Computed values

IrCo4Al5 (P4/mmm), (110) surface, 4.1 Å film
functional: GGA-PBEsol
density of states within about 0.2 eV of the Fermi level: 1.539 states/eV per atom

Ni3B (Cmcm, #63)
functional: GGA-PBEsol
density of states within about 0.4 eV of the Fermi level: 0.851 states/eV per atom

Mn3As (P21/m, #11)
functional: r²SCAN+rVV10
largest spin moment on one atom: 4.048 μB

Ge2VF8 (C2/m, #12), neutral fluorine monovacancy (next to 1 Ge), 33-atom cell
functional: rVV10
net spin moment of the cell: 4 μB
largest spin moment on one atom: 1.135 μB

InGa6Sb7 (P1, #1)
functional: GGA-PBEsol
calculated gap between filled and empty levels: 0.022 eV

Nb4NiP (P4/mcc, #124), neutral antisite phosphorus on the nickel sublattice, 24-atom cell, from the pure elements
functional: GGA-PBEsol
defect formation energy: -2.32 eV

HfTi2Ga2 (P4/mbm, #127)
functional: r²SCAN+SOC
remark: doubtful: it includes the strain energy of another functional's geometry
energy of formation: -0.48 eV per atom

MgZn2Te3(110) surface (Cmc21, #36), 12.8 Å film
functional: HISS
remark: doubtful: it includes the strain energy of another functional's geometry
surface energy: 0.29 J/m²

In3Ga2AlN6 (P2, #3), substitutional carbon on the nitrogen site (next to 2 Ga and 2 In), 1 in 12
functional: r²SCAN
remark: doubtful: the moment doesn't fit the electron count, so bands are partly filled on this k-mesh
net spin moment of the cell: 0.556 μB
largest spin moment on one atom: 0.170 μB

ScZrN2(11-20) surface (R-3m, #166), 8.0 Å film
functional: WC
remark: doubtful: it includes the strain energy of another functional's geometry
surface energy: 3.06 J/m²

KTaO3 (C2/c), (010) surface, 10.6 Å film
functional: HSE
calculated smallest direct gap: 4.816 eV
expt.: bulk KTaO3 (Pm-3m): smallest direct gap = 4.35 eV (single crystal, spectroscopic ellipsometry)

rhombohedral Ni3C, substitutional chlorine on the carbon site, 1 in 8
functional: r²SCAN+rVV10
remark: doubtful: the average over energy may be far from the value at the Fermi level itself, and can even change the other way
density of states within about 0.4 eV of the Fermi level: 0.586 states/eV per atom

HfZrS4 (C2/c, #15)
functional: HISS+SOC
calculated band gap: 2.25 eV

AgZnGa(11-20) surface (P3m1, #156), 7.3 Å film
functional: DFT-LDA
remark: doubtful: it includes the strain energy of another functional's geometry
surface energy: 0.95 J/m²

TiS3 (Cmcm, #63)
functional: HISS
mean electron mass: 0.72 electron masses

Sc6ZnTe2(10-10) surface (P-62m, #189), 13.3 Å film
functional: GGA-PBEsol
density of states within about 0.2 eV of the Fermi level: 1.273 states/eV per atom

LaThPt4Si4 (C2/m, #12), substitutional gallium on the silicon site (site 2 of 2), 1 in 12
functional: PET-OMat-S (machine-learned potential)
substitution energy: 0.30 eV

MgBeZnTe3(11-20) surface (P3m1, #156), 6.4 Å film
functional: MS0
electron affinity: 3.50 eV

MgCo3Al2(110) surface (P4/mmm, #123), 8.1 Å film
functional: PET-OMat-S (machine-learned potential)
surface energy: 1.90 J/m²

KCrO2 (C2/m, #12), substitutional platinum on the chromium site, 1 in 8
functional: revM11
calculated widest gap near the Fermi level: 8.231 eV
calculated gap between filled and empty levels: 8.231 eV
largest spin moment on one atom: 2.954 μB

Au3Sb2 (P-3m1, #164)
functional: HSE
calculated band gap: 0.00 eV

MgVN2 (R-3m), (11-20) surface, 8.7 Å film
functional: GGA-PBEsol
net moment: 0.01 μB per atom

La2Ir3PdSi4 (P-4m2, #115), neutral silicon monovacancy (site 1 of 3), 30-atom cell
functional: optB88-vdW
density of states within about 0.4 eV of the Fermi level: 0.664 states/eV per atom

Ga3AlPAs3 (Pmm2, #25), substitutional tin on the gallium site (next to 3 As and 1 P), 1 in 12
functional: PBEsol+D3(BJ)
remark: doubtful: it includes the strain energy of another functional's geometry
substitution energy: 1.51 eV

MgTiZn2 (Fm-3m), (110) surface, 6.7 Å film
functional: HSE12
calculated band gap: 0.00 eV

In5AlAs2Sb4 (P1, #1), neutral antisite arsenic on the antimony sublattice (site 4 of 4), 36-atom cell
functional: HSE
calculated gap between filled and empty levels: 0.173 eV

Ga4BP5 (R3m, #160)
functional: HISS
calculated band gap: 1.83 eV

Bi4Ta2O11 (P-1, #2), substitutional phosphorus on the oxygen site (site 4 of 11), 1 in 22
functional: BLYP
remark: doubtful
calculated widest gap near the Fermi level: 1.448 eV

AuGaSe2 (P42/m, #84)
functional: r²SCAN
calculated widest gap near the Fermi level: 2.461 eV
calculated gap between filled and empty levels: 2.461 eV

Mg4PdBi(001) surface (C2/c, #15), 10.5 Å film
functional: r²SCAN
density of states within about 0.2 eV of the Fermi level: 0.290 states/eV per atom

CaPtGe (Imm2, #44)
functional: r²SCAN
volume: 19.8 Å³ per atom
expt.: CaPtGe (Pnma): volume = 19.59 Å³/atom (diffraction)

Ta4V2C3 (P3m1, #156), neutral carbon monovacancy (site 2 of 3), 36-atom cell, from the pure elements
functional: r²SCAN
defect formation energy: 3.31 eV